{"compound": "hexagonal AlB2N3", "space_group": "P-62m, No. 189", "method": "HSE06+D3", "ΔEf [eV atom⁻¹]": -1.06}
{"compound": "Ti2WB6", "space_group": "R3m", "method": "r2SCAN", "ΔEf [eV atom⁻¹]": -0.77}
{"compound": "AlGeAsO6", "space_group": "P312", "method": "r2SCAN", "ΔEf [eV atom⁻¹]": -1.98}
{"compound": "hexagonal Sc6Pt2Be", "space_group": "P-62m, No. 189", "method": "r2SCAN", "ΔEf [eV atom⁻¹]": -0.62}
{"compound": "monoclinic ZrSnO4", "space_group": "P2/c, No. 13", "method": "r2SCAN+rVV10", "ΔEf [eV atom⁻¹]": -2.83}
{"compound": "monoclinic NaTl2F4", "space_group": "C2/m, No. 12", "method": "r2SCAN+rVV10", "ΔEf [eV atom⁻¹]": -2.25}
{"compound": "tetragonal ZrIr2", "space_group": "I-42d, No. 122", "system": "spin-restricted", "method": "r2SCAN", "ΔEf [eV atom⁻¹]": -0.80}
{"compound": "rhombohedral TbNbC2", "space_group": "R-3m, No. 166", "method": "r2SCAN", "ΔEf [eV atom⁻¹]": -0.55}
{"compound": "Ti2HgN", "space_group": "P63/mmc", "method": "r2SCAN", "ΔEf [eV atom⁻¹]": -1.14}
{"compound": "tetragonal ThCuSb2", "space_group": "P4/nmm, No. 129", "method": "PBEsol", "ΔEf [eV atom⁻¹]": -0.61}
{"compound": "tetragonal TlBiF4", "space_group": "P4/mmm, No. 123", "method": "r2SCAN", "ΔEf [eV atom⁻¹]": -2.36}
{"compound": "orthorhombic Ba2Rh5B4", "space_group": "Fmmm, No. 69", "method": "r2SCAN", "ΔEf [eV atom⁻¹]": -0.54}
{"compound": "cubic Fe2TiSb", "space_group": "Fm-3m, No. 225", "method": "r2SCAN", "ΔEf [eV atom⁻¹]": -0.15}
{"compound": "cubic UAl3", "space_group": "Pm-3m, No. 221", "method": "r2SCAN", "ΔEf [eV atom⁻¹]": -0.28, "measured": "formation enthalpy = -105 kJ/mol, or -0.273 eV per atom (give or take 0.024, at 293 K, by solution calorimetry)"}
{"compound": "B2 FeSi", "method": "r2SCAN", "ΔEf [eV atom⁻¹]": -0.27, "measured": "FeSi (P213): formation enthalpy = -19 kcal/mol (298 K)"}
{"compound": "hexagonal La2O3", "method": "r2SCAN", "ΔEf [eV atom⁻¹]": -3.70, "measured": "formation enthalpy = -1794.2 kJ/mol (hexagonal)"}
{"compound": "tetragonal Y3Ni2B2N3", "space_group": "I4/mmm, No. 139", "method": "r2SCAN", "ΔEf [eV atom⁻¹]": -1.36}
{"compound": "tetragonal KLaSnO4", "space_group": "P-42_1m, No. 113", "method": "r2SCAN", "ΔEf [eV atom⁻¹]": -2.49}
{"compound": "tetragonal BaIr", "space_group": "P4/nmm, No. 129", "method": "PBE", "ΔEf [eV atom⁻¹]": 0.18}
{"compound": "Rh3In3Ge4", "space_group": "Im-3m", "method": "r2SCAN", "ΔEf [eV atom⁻¹]": -0.40}
{"compound": "monoclinic Cu5Hg2Ga5Cl24", "space_group": "P2, No. 3", "method": "r2SCAN", "ΔEf [eV atom⁻¹]": -1.01}
{"compound": "Rb2B2As2O7", "space_group": "R-3m", "method": "r2SCAN", "ΔEf [eV atom⁻¹]": -2.01}
{"compound": "hexagonal BaLaCu4", "space_group": "P6/mmm, No. 191", "method": "r2SCAN", "ΔEf [eV atom⁻¹]": -0.10}
{"compound": "Pt3Ga2Al4", "space_group": "I4/mmm", "method": "r2SCAN", "ΔEf [eV atom⁻¹]": -0.86}